Calculations on CO2 in P42/mnm (at 2 GPa) with HSE06+D3 yield a lattice parameter a of 4.091 Å, a unit cell dimension c of 4.611 Å, a crystal density of 1.894 g/cc, a mean nearest-neighbour (NN) spacing of 1.161 Å, a minimum first-shell distance around C of 1.161 Å and a maximum first-shell bond length around carbon of 1.161 Å. Measurements on CO2 (solid, Pa-3) at ambient pressure find a density of 1564 kg/m³ (194.25 K, solid at equilibrium with its vapour).
With DFT-r2SCAN, we obtain for SnSi4Ge4C in Cm a lattice parameter a of 20.04 Å, a cell parameter along the b axis of 3.802 Å, a unit cell dimension c of 5.423 Å, a crystal density of 4.447 g/cc, a mean nearest-neighbour (NN) spacing of 2.240 Å and a β angle of the conventional unit cell of 105.3 °.
With DFT-r2SCAN, we obtain for B6PAs3Sb2 in P3m1 a lattice parameter a of 3.474 Å, a unit cell dimension c of 17.03 Å, a crystal density of 5.262 g/cc and a mean nearest-neighbour (NN) spacing of 2.077 Å.
With DFT-r2SCAN, we obtain for gamma-Ti3O5 a lattice parameter a of 10.10 Å, a cell parameter along the b axis of 5.041 Å, a unit cell dimension c of 7.211 Å, a crystal density of 4.368 g/cc, a mean nearest-neighbour (NN) spacing of 1.946 Å and a β angle of the conventional unit cell of 112.2 °. In the lab, it shows a = 10.115, b = 5.074, c = 7.182 Å (on the paper's own axes) and a density of 4.35 g/cm³ (γ, monoclinic, X-ray density).